{"compound": "rhombohedral Cs₂TiCl₃Br₃", "space_group": "R3m", "system": "(11-20) facet, thickness t = 14.8 Å", "method": "r²SCAN+rVV10", "electron affinity [eV]": 4.8}
{"compound": "rhombohedral ordered Mg₀.₂Zn₀.₈S", "space_group": "R3m", "system": "(11-20) facet, thickness t = 7.6 Å", "method": "LDA", "theoretical minimum direct band gap [eV]": 2.549}
{"compound": "B1 SrO", "measured": "volume = 17.01 Å³/atom (diffraction)", "method": "PBE", "average volume per atom [Å3/atom]": 18}
{"compound": "Cs7KF8", "space_group": "Fm-3m", "method": "PBEsol", "remark": "doubtful", "hole conductivity effective mass (directional harmonic mean) [m_0]": 1.761}